ordered Mo0.5W0.5S2 (No. 12)
functional: SevenNet-0+D3(BJ) (machine-learned potential)
volume: 17.2 Å^3/atom

dibismuth tritelluride (Bi2Te3) (No. 166)
functional: PET-MAD-S 1.6+D3(BJ) (machine-learned potential)
volume: 35.0 Å^3/atom
experimental value: volume 33.87 Å³/atom (diffraction)